DFT results

According to DFT-HSE06, Pr3BiO6 (Ia-3) (remark: 4f levels left out) has a theoretical E_g^dir of 3.52 eV.
At the PBE0 level, NiAl7W12O48 (P1) shows a theoretical E_g^dir of 2.87 eV, a ρ_calc of 5.03 g/cm3 and an energy above the lowest-energy combination of other phases of 24 meV atom⁻¹.
According to r²SCAN+rVV10, YInTe3 (C2/m) has a theoretical E_g^dir of 0.78 eV.
At the DFT-HSE06 level, weberite-type Ho3TaO7 (remark: 4f levels left out) shows a theoretical E_g^dir of 5.35 eV and a theoretical band gap in the presence of spin-orbit coupling of 5.02 eV.
At the DFT-HSE06 level, ErTa3O9 (P21/m) (remark: 4f levels left out) shows a theoretical E_g^dir of 5.11 eV and a theoretical band gap in the presence of spin-orbit coupling of 4.89 eV.
According to DFT-HSE06, wolframite-type InNbO4 has a theoretical E_g^dir of 5.02 eV, a ρ_calc of 6.26 g/cm3 and an energy above the lowest-energy combination of other phases of -42 meV atom⁻¹.
At the r²SCAN+U level, Li3Cr2VO6 (C2/m) shows a theoretical E_g^dir of 1.57 eV.
According to DFT-HSE06, BeCr2O4 (Pnma) has a theoretical E_g^dir of 4.65 eV.
According to DFT-HSE06, Cd2TeSe (P-4m2) has a theoretical E_g^dir of 1.36 eV.
At the DFT-HSE06 level, AgBiOTe (P4/nmm) shows a theoretical E_g^dir of 1.04 eV.
At the DFT-HSE06 level, ordered Bi2Te1.5S1.5 (Cm) shows a theoretical E_g^dir of 0.64 eV and a theoretical band gap in the presence of spin-orbit coupling of 0.17 eV. Experimentally, Bi2Te1.5S1.5 (alloy, R-3m) has a band gap of 0.2 eV (ARPES at 10-80 K).
At the DFT-HSE06 level, Ca6Sn2NF (Fm-3m) shows a theoretical E_g^dir of 0.61 eV and a theoretical band gap in the presence of spin-orbit coupling of 0.49 eV.
According to DFT-HSE06, MgZrN2 (I41/amd) has a theoretical E_g^dir of 1.59 eV and a theoretical band gap in the presence of spin-orbit coupling of 1.57 eV.
At the DFT-HSE06 level, Na4Ge2Se5 (P-1) shows a theoretical E_g^dir of 2.82 eV and a theoretical band gap in the presence of spin-orbit coupling of 2.68 eV.
According to DFT-HSE06, Bi3AuO6 (P2/m) has a theoretical E_g^dir of 2.42 eV.
At the DFT-HSE06 level, double perovskite NaLa2RuO6 shows a theoretical E_g^dir of 2.82 eV.
At the DFT-HSE06 level, SrLu2O4 (Pnma) shows a theoretical E_g^dir of 5.30 eV.
According to DFT-r2SCAN, wolframite-type ScTaO4 has a theoretical E_g^dir of 4.66 eV.
According to DFT-HSE06, Cd3Se2S (Cc) has a theoretical E_g^dir of 1.69 eV and a theoretical band gap in the presence of spin-orbit coupling of 1.59 eV.
According to DFT-HSE06, SiSe (Cmc21) has a theoretical E_g^dir of 0.98 eV.
According to DFT-HSE06, ordered KTe0.5Se1.5 (P21/c) has a theoretical E_g^dir of 2.62 eV.
At the DFT-HSE06 level, CdGa4Sb4Se (Imm2) shows a theoretical E_g^dir of 0.73 eV and a theoretical band gap in the presence of spin-orbit coupling of 0.56 eV.
At the HSE06+D3 level, ordered GeSe0.5S0.5 (Pmc21) shows a theoretical E_g^dir of 1.68 eV, a theoretical band gap in the presence of spin-orbit coupling of 1.59 eV, a ρ_calc of 4.76 g/cm3 and an energy above the lowest-energy combination of other phases of 8 meV atom⁻¹. When GeSe0.5S0.5 (alloy, Pnma) is measured, the smallest direct gap is 1.38 eV (polarised absorption and photoreflectance) and the band gap is 1.38 eV (polarised absorption and photoreflectance).
At the DFT-HSE06 level, Zn2In2O5 (R3m) shows a theoretical E_g^dir of 2.47 eV, a theoretical band gap in the presence of spin-orbit coupling of 2.46 eV, a ρ_calc of 6.29 g/cm3 and an energy above the lowest-energy combination of other phases of 86 meV atom⁻¹. In the lab, Zn2In2O5 (phase not stated) shows a band gap of 2.9 eV (3.6e+20 carriers per cm³).